{"compound": "monoclinic K2ScSbTe3S", "space_group": "Pm, monoclinic", "method": "PBEsol", "hole mass (harmonic mean over directions) [m_e]": 1.038, "shear modulus (Hill average) [GPa]": 19.14, "Young's modulus (Hill average) [GPa]": 47.96, "highest zone-centre vibration of the computed cell [cm⁻¹]": 241.7, "energy of mixing from K2ScSbTe4 and K2ScSbS4 in the P2/m structure [meV/atom]": 25.23, "Poisson's ratio (Hill average)": 0.253}
{"compound": "cubic HgTe", "space_group": "F-43m, cubic", "experiment": "volume 33.85 Å³/atom (diffraction)", "method": "PBEsol", "volume [Å³ per atom]": 34.5}
{"compound": "monoclinic Y2In2Se5S", "space_group": "Cm, monoclinic", "method": "r2SCAN+D3(BJ)", "lattice constant a [Å]": 20.46, "lattice constant b [Å]": 4.115, "lattice constant c [Å]": 7.123, "density [g/cm³]": 4.927, "mean distance to the nearest neighbour [Å]": 2.636, "β of the conventional cell [°]": 110.3}
{"compound": "cubic PoO2", "space_group": "Fm-3m, cubic", "method": "PBEsol", "remark": "without LO-TO splitting", "highest zone-center phonon [cm⁻¹]": 454}
{"compound": "orthorhombic CsRbAsBr5", "space_group": "Imm2, orthorhombic", "method": "r2SCAN", "remark": "doubtful", "electron effective mass [electron masses]": 0.72}
{"compound": "ZnTlAlSe3Te", "space_group": "P1", "method": "HSE06", "volume [Å³ per atom]": 28.0}
{"compound": "orthorhombic Ba3La", "space_group": "Cmmm, orthorhombic", "system": "on the lattice of Ba3Sr", "method": "r2SCAN", "lowest optical phonon at the zone centre (negative if imaginary) [cm⁻¹]": 19.33}
{"compound": "CuAl5O8", "space_group": "F-43m", "method": "RPA@r2SCAN", "formation energy [eV per atom]": -3.01}
{"compound": "FeSi-type PtAl", "system": "-0.8% biaxial strain in the (111) plane", "method": "HSE06", "density of states within about 0.2 eV of the Fermi level [states/eV per atom]": 0.151, "energy relative to the unstrained cell [meV/atom]": 1.911, "mean in-plane stress, positive in tension [GPa]": -2.702}
{"compound": "monoclinic IrRhPt10", "space_group": "C2/m, monoclinic", "method": "LDA", "computed band gap [eV]": 0.00}
{"compound": "BaMgGa3", "space_group": "I-4m2", "method": "HSE06", "density of states within about 0.2 eV of the Fermi level [states/eV per atom]": 0.289, "shear modulus (Hill average) [GPa]": 35.39, "Young's modulus (Hill average) [GPa]": 84.12, "elastic constant C11 [GPa]": 79.76, "elastic constant C12 [GPa]": 28.83, "elastic constant C13 [GPa]": 26.66}
{"compound": "monoclinic Pb4Se3S", "space_group": "Cm, monoclinic", "system": "on the lattice of Sn4Se3S", "method": "PBEsol", "remark": "doubtful", "mean electronic relative permittivity": 10.91, "long-wavelength refractive index (mean over directions)": 3.304}
{"compound": "rhombohedral Mg2Cd2HgTe5", "space_group": "R3m, rhombohedral", "system": "-2.4% biaxial strain in the (0001) plane", "method": "PBEsol", "computed smallest direct gap [eV]": 0.552}
{"compound": "hexagonal NiSn", "space_group": "P63/mmc, hexagonal", "method": "HISS", "density of states within about 0.2 eV of the Fermi level [states/eV per atom]": 0.362, "mean Fermi velocity [10⁵ m/s]": 10.28}
{"compound": "orthorhombic Nb3Pb", "space_group": "Cmcm, orthorhombic", "method": "PBEsol+DMFT", "largest lasting moment of a d shell in the paramagnet [μB]": 0.099, "largest instantaneous moment of a d shell [μB]": 1.746, "mass enhancement of the quasiparticles": 1.117}
{"compound": "KZnAs", "space_group": "P63/mmc", "method": "r2SCANh", "computed band gap [eV]": 1.37}
{"compound": "Lu2O2Te", "space_group": "P-3m1", "method": "r2SCAN", "volume [Å³ per atom]": 17.8}
{"compound": "cubic VFeCoGa", "space_group": "F-43m, cubic", "system": "-0.8% biaxial strain in the (001) plane", "method": "SCAN", "density of states within about 0.2 eV of the Fermi level [states/eV per atom]": 0.524, "mean Fermi velocity [10⁵ m/s]": 2.048, "spin polarisation near the Fermi level [%]": 83.13, "largest spin moment on one atom [μB]": 0.905}
{"compound": "LiPbN", "space_group": "P63mc", "method": "vdW-DF3-opt1", "computed band gap [eV]": 0.96}
{"compound": "triclinic Ca2V2O7", "space_group": "P-1, triclinic", "system": "+1.5% uniaxial strain along [010]", "experiment": "unstrained Ca2V2O7 (P-1): band gap 2.67 eV (powder, UV-visible absorption edge)", "method": "HSE06", "computed smallest direct gap [eV]": 4.578}
{"compound": "trigonal BaTa2O6", "space_group": "P-31m, trigonal", "system": "+3% biaxial strain in the (11-20) plane, other dimensions held", "method": "PBEsol", "energy relative to the unstrained cell [meV/atom]": 16.75, "mean in-plane stress, positive in tension [GPa]": 5.423}
{"compound": "tetragonal CoNiAs", "space_group": "P4/nmm, tetragonal", "method": "HSE06", "computed band gap [eV]": 0.00}
{"compound": "rhombohedral Sc2InAl2N5", "space_group": "R-3m, rhombohedral", "method": "PET-OMAD-S (machine-learned potential)", "shear modulus (Hill average) [GPa]": 145.5, "Young's modulus (Hill average) [GPa]": 355.6, "elastic constant C11 [GPa]": 431.8, "elastic constant C12 [GPa]": 132.2, "elastic constant C13 [GPa]": 85.29, "elastic constant C33 [GPa]": 452.0}
{"compound": "Ba3CaS4", "space_group": "Cmmm", "method": "MS0", "remark": "doubtful", "electron effective mass [electron masses]": 0.47}